compound  space group  case  theory  remark  result  expt.
RbMnSb  P4/nmm  in the unit cell of RbMnAs  LDA  doubtful: it relaxed to a cell whose proportions differ from the given one's by over 8%  average DOS within approximately ±0.2 eV of the Fermi level 0.633 states/eV per atom; maximum spin magnetic moment on a single atom 2.516 μB; magneto-crystalline anisotropy energy per atom (positive values indicate an easy axis) 0.283 meV atom⁻¹; MCA energy density (+ easy axis, − easy plane) 1.622 MJ/m³; orbital moment of the most magnetic element 0.040 μB  unstrained RbMnSb (P4/nmm): ordered moment = 4.22 μB (powder, for Mn, 9.9 K, neutron diffraction)
BaAs3  C2/m  +2% axial strain in the [001] direction  PET-OMAD-S (machine-learned potential)  -  average volume per atom 27.2 Å3/atom  -
ordered Ge4BiAs0.5P1.5  Pm  -  PBEsol  -  average volume per atom 20.2 Å3/atom  -
In2MoWN6  R3  -  PBEsol  -  static relative permittivity 39.6  -
LaO2  Fm-3m  -  PBEsol  -  average DOS within approximately ±0.2 eV of the Fermi level 1.786 states/eV per atom; mean Fermi speed 1.738 10⁵ m/s  -
NbW8  I4/mmm  +3% biaxial strain in the (001) plane  GFN1-xTB (tight binding)  -  E_strained − E_unstrained 38.12 meV atom⁻¹; half-trace of the in-plane stress tensor (compression negative) 11.62 GPa  -
Sc2Cu6Ge  C2/m  -  rSCAN  -  average DOS within approximately ±0.2 eV of the Fermi level 0.488 states/eV per atom  -
Ta2GaC MAX phase  P63/mmc  -  PET-MAD-S 1.6 (machine-learned potential)  -  average volume per atom 14.1 Å3/atom  -
ScBiGa2O6  P-3  -  PBEsol  -  conduction-band effective mass 1.01 m_e  -
ordered CsCd0.5Zn0.5F3  Fm-3m  -  HSE06  -  calculated band gap 5.62 eV  -
Ir2CuAl  P4/mmm  -  r²SCAN  without LO-TO splitting  highest phonon wavenumber at q = 0 (without LO–TO splitting) 320 cm⁻¹  -
SnGePb4  P-3m1  at 1 GPa  PBEsol  -  average volume per atom 35.7 Å3/atom  -
PbGe2F6  C2/m  -  r²SCAN  -  average volume per atom 16.8 Å3/atom  -
GaBiSe4  Cmmm  -  r²SCAN  -  average DOS within approximately ±0.2 eV of the Fermi level 0.810 states/eV per atom  -
D022 TaPd3  -  (110) in-plane biaxial strain of -0.5%  MS-PBEl  -  average DOS within approximately ±0.2 eV of the Fermi level 0.340 states/eV per atom; mean Fermi speed 5.462 10⁵ m/s  -
ordered Al0.75Ga0.25N  P3m1  -  MACE-MPA-0 (machine-learned potential)  -  formation energy from the elements -1.23 eV atom⁻¹  -